DFT results

Hf4AsTe7 (P3m1) was studied in r²SCAN, where its volume per atom equals 31.0 Å³ per atom. TiVO₄ (C2/m, no. 12) was studied in r²SCAN+U+rVV10, where its volume per atom equals 11.6 Å³ per atom. Within r²SCAN, TiTaB₂ (Cmcm, no. 63) is found to have a volume per atom of 10.8 Å³ per atom. Within r²SCAN+rVV10, Ce₂Y₂O₇ (Fd3̄m, no. 227) is found to have a volume per atom of 14.0 Å³ per atom. RhZn (Pm-3m) was studied in r²SCAN, where its volume per atom equals 13.3 Å³ per atom. ScCo₂Si (Cmcm, no. 63) was studied in r²SCAN, where its volume per atom equals 13.6 Å³ per atom. AsPO5 (C2/c) was studied in r²SCAN+rVV10, where its volume per atom equals 10.5 Å³ per atom. Experiment gives AsPO5 (P212121) a volume of 11.14 Å³/atom (diffraction). AcSi (Cmcm, no. 63) was studied in r²SCAN, where its volume per atom equals 29.0 Å³ per atom. Within r²SCAN, SrY₁₁Zn₂Se₁₀ (P4/nmm, no. 129) is found to have a volume per atom of 24.6 Å³ per atom. V₃Ni₁₀Si (C2/m, no. 12) was studied in r²SCANh, where its volume per atom equals 10.8 Å³ per atom. Within HSE, L21 Ni₂ZnGe is found to have a volume per atom of 11.9 Å³ per atom. ordered Li₂CaSn₀.₂Si₀.₈S₄ (I222, no. 23) was studied in r²SCAN+rVV10, where its volume per atom equals 19.5 Å³ per atom. ThNbGe (P4/nmm) was studied in r²SCAN, where its volume per atom equals 22.8 Å³ per atom. Si₄O₇Te (P3̄m1, no. 164) was studied in r²SCAN, where its volume per atom equals 29.1 Å³ per atom. Within r²SCAN, Zr₄Tl₂C₃ (P3̄m1, no. 164) is found to have a volume per atom of 17.1 Å³ per atom. Ba₃Ag₄ (Immm, no. 71) was studied in r²SCAN+rVV10, where its volume per atom equals 32.9 Å³ per atom. Ca₈Cu₂O₉ (C2/m, no. 12) was studied in r²SCAN, where its volume per atom equals 13.7 Å³ per atom. Within r²SCAN, LaSi2 (P42/mmc) is found to have a volume per atom of 21.8 Å³ per atom. 3R-TaS₂ was studied in vdW-DF3-opt2, where its volume per atom equals 19.2 Å³ per atom. When TaS2 (Fmm2) is measured, the volume is 35.06 Å³/atom (diffraction). Within r²SCAN, CuCdGaS₃ (I4̄2d, no. 122) is found to have a volume per atom of 20.7 Å³ per atom. Within HSE, BaSrCaTeO₆ (R3, no. 146) is found to have a volume per atom of 14.4 Å³ per atom. Ti7Al3B20 (P6/mmm) was studied in r²SCAN, where its volume per atom equals 8.5 Å³ per atom. KAgSe (P6₃/mmc, no. 194) was studied in r²SCAN, where its volume per atom equals 27.3 Å³ per atom. In experiments on KAgSe (P4/nmm), the volume is 25.84 Å³/atom (diffraction). NaSrCaHf₂TaO₉ (Pnma, no. 62) was studied in HSE, where its volume per atom equals 12.8 Å³ per atom.